We ran PET-OMat-S (machine-learned potential) on a free-standing 2D crystal of Sb2SeTe2 (in-plane εxx = εyy = +2.4%) (remark: without LO-TO splitting) and found that its highest optical phonon frequency at Γ is 163 cm-1.

When HfRuN2 in P-3m1 is calculated with SevenNet-0 (machine-learned potential) (remark: without LO-TO splitting), the highest optical phonon frequency at Γ is 601 cm-1.

When 2H-InAs (under biaxial strain of -1.5% in the (0001) plane) is calculated with PET-OMAD-S (machine-learned potential) (remark: without LO-TO splitting), the highest optical phonon frequency at Γ is 215 cm-1. In the lab, InAs (P63mc) shows a highest zone-centre phonon of 217.2 cm⁻¹ (nanostructure, 78 K, Raman scattering).

We ran PET-OMat-S (machine-learned potential) on Ru3Co6Cu5 in P3m1 (remark: without LO-TO splitting) and found that its highest optical phonon frequency at Γ is 282 cm-1.